{"formula": "alpha-magnesium chloride", "sg": "R-3m, No. 166", "xc": "rev-vdW-DF2", "density ρ [g/cm3]": 2.379, "mean NN distance [Å]": 2.506, "cell length a [Å]": 3.631, "unit-cell parameter c [Å]": 17.46, "average distance from the Mg site to its 6 nearest neighbors [Å]": 2.506, "lab value": "density = 2.325 g/cm³ (chloromagnesite), a = 3.632, c = 17.795 Å"}
{"formula": "L12 Fe3Pd", "sg": "Pm-3m", "xc": "PBEsol", "formation enthalpy [eV per atom]": 0.10}
{"formula": "ordered Si0.5Ge0.25Sn0.25", "sg": "Pm, No. 6", "case": "+4.5% biaxial strain in the (010) plane, other dimensions held", "xc": "PBE", "elastic strain energy [meV atom⁻¹]": 42.77, "average in-plane stress (tensile positive) [GPa]": 5.404}
{"formula": "GaAl2Sb3", "sg": "P3m1, No. 156", "case": "+2.4% uniaxial strain along [0001]", "xc": "PET-OMAD-S (machine-learned potential)", "elastic strain energy [meV atom⁻¹]": 4.484, "uniaxial normal stress (compression negative) [GPa]": 2.082}
{"formula": "wurtzite ZnSe", "sg": "P63mc", "case": "-0.75% biaxial strain in the (0001) plane", "xc": "LDA", "theoretical minimum direct band gap [eV]": 1.140, "lab value": "unstrained ZnSe (wurtzite, P63mc): band gap = 2.83 eV (300 K)"}
{"formula": "NaFeMnO4", "sg": "Imma, No. 74", "xc": "PET-OMat-S (machine-learned potential)", "remark": "not the ground state", "bulk elastic modulus [GPa]": 120}
{"formula": "LiYS2", "sg": "R-3m, No. 166", "xc": "PBE", "stiffness matrix element C33 [GPa]": 73.53, "stiffness matrix element C44 [GPa]": 19.17, "Poisson's ratio (Voigt–Reuss–Hill average)": 0.256, "isotropic aggregate VP [km/s]": 5.154, "polycrystalline shear wave velocity [km/s]": 2.952, "Debye characteristic temperature from elastic data [K]": 357.3}
{"formula": "ferroelectric LiNbO3", "sg": "R3c", "xc": "PBE", "average volume per atom [Å³/atom]": 10.9, "lab value": "volume = 10.62 Å³/atom (293 K, diffraction)"}
{"formula": "Ga5AlN4As2", "sg": "P3m1, No. 156", "xc": "PET-MAD-S 1.6 (machine-learned potential)", "polycrystalline shear modulus in the Voigt-Reuss-Hill approximation [GPa]": 58.60, "Young's modulus (Voigt–Reuss–Hill average) [GPa]": 151.6, "stiffness matrix element C11 [GPa]": 186.3, "stiffness matrix element C12 [GPa]": 79.97, "stiffness matrix element C13 [GPa]": 79.44, "stiffness matrix element C33 [GPa]": 259.9}
{"formula": "LaBiAl2O6", "sg": "R32, No. 155", "xc": "r²SCAN", "mh* (harmonic average over directions) [m_0]": 1.803}
{"formula": "AlB5P6", "sg": "Cm, No. 8", "case": "+0.8% uniaxial strain along [100]", "xc": "PET-OMat-S (machine-learned potential)", "elastic strain energy [meV atom⁻¹]": 0.661, "uniaxial normal stress (compression negative) [GPa]": 2.039}
{"formula": "LiHV2O6", "sg": "R3", "case": "on the lattice of LiHNb2O6", "xc": "PET-OMAD-S (machine-learned potential)", "remark": "without LO-TO splitting", "top zone-centre optical mode [cm^-1]": 1179}
{"formula": "Co5Pd3Ga2Ge2", "sg": "Pmm2", "case": "at 4.5 GPa", "xc": "PBE", "magnetization M [Bohr magnetons per atom]": 0.28}
{"formula": "Au2HgSn", "sg": "P-6m2", "case": "at 0.5 GPa", "xc": "LDA", "cell length a [Å]": 4.246, "unit-cell parameter c [Å]": 16.59, "density ρ [g/cm3]": 13.71, "mean NN distance [Å]": 2.782, "shortest Hg–neighbor distance in the first coordination shell [Å]": 2.804, "largest Hg–ligand distance in the first coordination shell [Å]": 2.811}
{"formula": "MnVC2", "sg": "P-6m2, No. 187", "case": "-1% uniaxial strain along [0001]", "xc": "PBEsol", "average volume per atom [Å³/atom]": 8.2}
{"formula": "Na2Cu2SeTe", "sg": "P4mm, No. 99", "xc": "LDA", "remark": "doubtful: the gap is so narrow that the bands may be inverted", "mh* (harmonic average over directions) [m_0]": 0.137}
{"formula": "AlB3N4", "sg": "P-6m2, No. 187", "case": "at 4 GPa", "xc": "rev-vdW-DF2", "average volume per atom [Å³/atom]": 9.7}
{"formula": "ordered Ge0.875Si0.125", "sg": "P3m1, No. 156", "case": "+2% biaxial strain in the (0001) plane", "xc": "GFN1-xTB (tight binding)", "remark": "doubtful: the gap is so narrow that the bands may be crossed or inverted", "theoretical minimum direct band gap [eV]": 0.104}
{"formula": "ordered W0.25Mo0.75Te2", "sg": "Pmm2, No. 25", "case": "-2% biaxial strain in the (010) plane", "xc": "rev-vdW-DF2", "average volume per atom [Å³/atom]": 24.9}
{"formula": "antifluorite potassium oxide", "case": "-0.8% uniaxial strain along [111]", "xc": "PBEsol", "cell length a [Å]": 6.343, "density ρ [g/cm3]": 2.452, "mean NN distance [Å]": 2.729, "shortest O–neighbor distance in the first coordination shell [Å]": 2.729, "largest O–ligand distance in the first coordination shell [Å]": 2.753, "average lateral strain [%]": 0.297, "lab value": "unstrained K2O (cubic, Fm-3m): density = 2.32 g/cm³ (298 K); unstrained K2O (fluorite, Fm-3m): a = 6.44 Å (X-ray diffraction)"}
{"formula": "ordered Cd0.5Zn0.5Se", "sg": "P3m1, No. 156", "case": "at 2 GPa", "xc": "PBE", "theoretical minimum direct band gap [eV]": 0.850, "lab value": "Cd0.5Zn0.5Se (alloy, F-43m) at ambient pressure: band gap = 2.1 eV (experimental value quoted from Adachi's 2009 compilation)"}
{"formula": "Hg2PI", "sg": "R3m", "xc": "PBE+D3(BJ)", "cell length a [Å]": 4.375, "unit-cell parameter c [Å]": 23.00, "density ρ [g/cm3]": 7.305, "mean NN distance [Å]": 2.614}
{"formula": "HfNI (hafnium nitride iodide)", "case": "nanosheet", "xc": "LDA", "average in-plane Young's modulus of the sheet [N/m]": 160.3}
{"formula": "Mn2Ni", "sg": "P4/nmm, No. 129", "xc": "LDA", "electronic DOS in a window of about ±0.2 eV centered on the Fermi energy [states/eV per atom]": 1.486, "highest spin moment of any atom [Bohr magnetons]": 0.003}
{"formula": "ordered Mg0.75Zn0.25O", "sg": "P4/mmm, No. 123", "case": "-4.5% uniaxial strain along [001]", "xc": "revPBE+D3(BJ)", "average volume per atom [Å³/atom]": 9.3}
{"formula": "Sn2CS", "sg": "P6_3/mmc, No. 194", "xc": "PBEsol", "average volume per atom [Å³/atom]": 17.6}
{"formula": "SnGeSe2", "sg": "Pmn21", "xc": "GLLB-SC", "remark": "doubtful", "electron effective mass m* [m_0]": 0.24}
{"formula": "Cd5Zn2SSe6", "sg": "R3m, No. 160", "xc": "MACE-MPA-0 (machine-learned potential)", "formation enthalpy [eV per atom]": -0.64}
{"formula": "In6AlGaS8", "sg": "Amm2, No. 38", "case": "+1.2% biaxial strain in the (010) plane", "xc": "r²SCAN", "largest Ga–ligand distance in the first coordination shell [Å]": 2.305, "lattice strain perpendicular to the (010) planes [%]": -1.315}
{"formula": "ZrGeO4 (zirconium germanate)", "sg": "I-4m2, No. 119", "case": "+4.5% biaxial strain in the (110) plane", "xc": "MACE-MPA-0+D3(BJ) (machine-learned potential)", "elastic strain energy [meV atom⁻¹]": 32.41, "average in-plane stress (tensile positive) [GPa]": 8.750}
{"formula": "B20 RuGe", "sg": "P2_13, No. 198", "xc": "PBEsol", "average volume per atom [Å³/atom]": 14.1}
{"formula": "AuCu3-type LaPd3", "xc": "PBEsol", "remark": "doubtful", "electronic DOS in a window of about ±0.2 eV centered on the Fermi energy [states/eV per atom]": 0.241, "average vF [10⁵ m/s]": 7.402}